First-principles data

- MnP-type palladium monogermanide: PW91 computed E_gap 0.00 eV
- In2AlGaSe2Te2, 2D sheet: PBEsol (remark: doubtful) valence band maximum below the vacuum level 5.65 eV
- InGaP2 (P-4m2), same cell size and shape as InGaAs2: SevenNet-0 (machine-learned potential) frequency of the lowest Γ-point optical mode (negative values denote imaginary frequencies) 93.59 cm-1
- cubic perovskite magnesium metastannate: PBEsol0 computed E_gap 3.00 eV [measured: MgSnO3 (phase not stated): optical gap = 3.38 eV (film, direct allowed, spray-deposited from 1:1 Mg:Sn solution, annealed at 500 C, Tauc plot)]
- LiFeHf2O6 (Amm2): r2SCAN (remark: not the ground state) formation energy from the elements -2.67 eV per atom
- wurtzite InAs (P63mc): LAK atomic volume 30.0 Å3/atom [measured: InAs (F-43m): volume = 27.79 Å³/atom (diffraction)]
- colquiriite-type LiCaCrF6, FM: PBE magnetic moment 0.33 μ_B/atom
- In2Ga2AlP5 (R3m), under biaxial strain of -2.4% in the (0001) plane: PET-OMat-S (machine-learned potential) atomic volume 22.2 Å3/atom
- silica (I-4), under biaxial strain of +1.5% in the (110) plane: PBE atomic volume 17.0 Å3/atom [measured: unstrained SiO2 (P3221): volume = 12.54 Å³/atom (diffraction)]
- damiaoite (PtIn2): PET-OMat-S (machine-learned potential) (remark: without LO-TO splitting) highest-frequency Γ mode without LO–TO splitting 127 cm-1
- ZrSiC2 (P3m1), under biaxial strain of -1.6% in the (0001) plane: PBEsol CBM effective mass 0.64 m₀
- Ta3Zr2NbN3 (Cm), under biaxial strain of +1.5% in the (001) plane: PET-OMat-S (machine-learned potential) atomic volume 14.5 Å3/atom